First-principles data

Q: What does DFT-LDA give for a (010)-oriented surface of In₂SbAs in Cm, #8 (13.4 Å film)?
A: The calculated minimum direct energy gap is 0.502 eV.
Experiment gives InAs0.50Sb0.50 (alloy, zinc blende, F-43m) a band gap of 0.11 eV (film, 5 K, magneto-infrared transmission).